Simulation summary

## orthorhombic NiCoFe (Imm2), +1.5% [010] uniaxial strain
PBE results
magnetic moment per atom: 1.6 μB/atom
measured: unstrained Fe0.333Co0.333Ni0.333 (alloy, Fm-3m): saturation moment per atom 1.702 μB (5 K, SQUID magnetometry)